* ZrTi3N4 [Cmmm]: PET-OMat-S (machine-learned potential) formation energy per atom -1.75 eV/atom
* rutile-type calcium bromide: PBE directional harmonic mean hole mass ⟨1/m$_{h}$*⟩⁻¹ 1.766 m0
* ordered Mg$_{0.75}$Cd$_{0.25}$F$_{2}$ [Cmcm]: SevenNet-l3i5 (machine-learned potential) volume 12.5 Å3/atom
* WO2 [Pa-3]: LDA electronic density of states near the Fermi level (within about 0.4 eV) 0.947 states/eV per atom
* α-germanium selenide: GW (G0W0@PBE) calculated lowest direct bandgap 1.176 eV; vs lab value: smallest direct gap = 1.15 eV (single crystal, room-temperature absorption)
* MgCu$_{2}$O$_{3}$ [Cmc2$_{1}$]: AM05 (remark: doubtful) volume 11.6 Å3/atom; vs lab value: MgCu2O3 (Pmmn): volume = 9.94 Å³/atom (diffraction)
* ordered Sn$_{0.1}$Ge$_{0.1}$Si$_{0.8}$ [R3m]: PET-OMAD-S (machine-learned potential) C$_{44}$ 34.98 GPa, Poisson's ratio (Hill) 0.275, H$_{V}$ (empirical estimate) 6.223 GPa, longitudinal sound speed in the polycrystalline material 6.433 km s⁻¹, polycrystalline transverse sound velocity 3.582 km s⁻¹, Debye temperature from elastic constants 427.0 K
* HfZrMoN$_{3}$ [Imm2]: PBEsol calculated density 9.794 g/cc, mean nearest-neighbor separation 2.032 angstrom, a-axis lattice constant 2.990 angstrom, b-axis lattice constant 3.805 angstrom, c 12.15 angstrom, average Mo-site bond length (2 nearest neighbors) 1.903 angstrom
* GaAlO$_{3}$ [R32], R32 chemical order, 29% hetero-pairs: PBE (remark: doubtful: it includes the strain energy of another functional's geometry) formation energy per atom -2.35 eV/atom
* ordered Hf$_{0.25}$Ti$_{0.75}$O$_{2}$ [C2/m], (100) biaxial strain, ε = +3%: PBEsol a-axis lattice constant 8.936 angstrom, b-axis lattice constant 6.226 angstrom, c 4.806 angstrom, calculated density 5.590 g/cc, mean nearest-neighbor separation 1.986 angstrom, shortest Hf–neighbor distance in the first coordination shell 2.080 angstrom
* PbCdTe$_{2}$ [P-6m2], external pressure of 1.5 GPa: LDA volume 36.2 Å3/atom
* ordered Mg$_{0.25}$Zn$_{0.75}$Se [R3m]: SevenNet-0 (machine-learned potential) Voigt–Reuss–Hill shear modulus 20.93 GPa, Young's modulus E in the Hill approximation 55.61 GPa, C$_{11}$ 86.95 GPa, C$_{12}$ 39.42 GPa, C$_{13}$ 33.81 GPa, C$_{33}$ 99.01 GPa
* B$_{2}$NP [R3m], (0001) biaxial strain, ε = -1%: PBE ΔE vs. the undeformed cell 2.902 meV/atom, average in-plane stress (tensile positive) -5.334 GPa
* wurtzite MgS [P63mc]: LDA directional harmonic mean hole mass ⟨1/m$_{h}$*⟩⁻¹ 0.668 m0
* ordered Hf$_{0.5}$Zr$_{0.5}$O$_{2}$ [P-4m2]: MACE-MPA-0+D3(BJ) (machine-learned potential) softest optical mode frequency at q = 0 (negative if unstable) 67.02 cm⁻¹
* antimony selenide [C2/m]: LDA formation energy per atom -0.19 eV/atom; vs lab value: Sb2Se3 (Pnma): formation enthalpy = -128 kJ/mol (at 298.15 K, by direct synthesis calorimetry)
* WRuAgAl [F-43m]: PET-OMAD-S (machine-learned potential) (remark: without LO-TO splitting) ω$_{max}$(Γ) 269 cm⁻¹
* RuRhBr$_{6}$ [P-31m]: PBE+D3(BJ) calculated energy gap 0.00 eV
* Ga$_{6}$PAs$_{5}$ [P3m1], (10-10) biaxial strain, ε = -2.4%: GFN1-xTB (tight binding) volume 23.0 Å3/atom
* Bi$_{2}$SeTe$_{2}$ [C2/m]: PET-OMAD-S (machine-learned potential) (remark: doubtful: it includes the strain energy of another functional's geometry) formation energy per atom -0.19 eV/atom; vs lab value: Bi2SeTe2 (R-3m): formation enthalpy = -102 kJ/mol, or -0.211 eV per atom (at 298 K, by electromotive force measurements)
* ordered Sn$_{0.75}$Si$_{0.25}$O$_{2}$ [R-3]: MACE-MPA-0 (machine-learned potential) compression modulus 233 GPa
* Sn$_{5}$MgO$_{6}$ [Pm]: PBE+D3(BJ) conduction-band effective mass 0.39 m0
* CuAl$_{4}$ [I4/mmm]: PET-OMat-S (machine-learned potential) formation energy per atom -0.07 eV/atom
* lanthanum lutetium oxide [P3m1], [0001] axis strained uniaxially by -0.8%: PBE (remark: without LO-TO splitting) ω$_{max}$(Γ) 515 cm⁻¹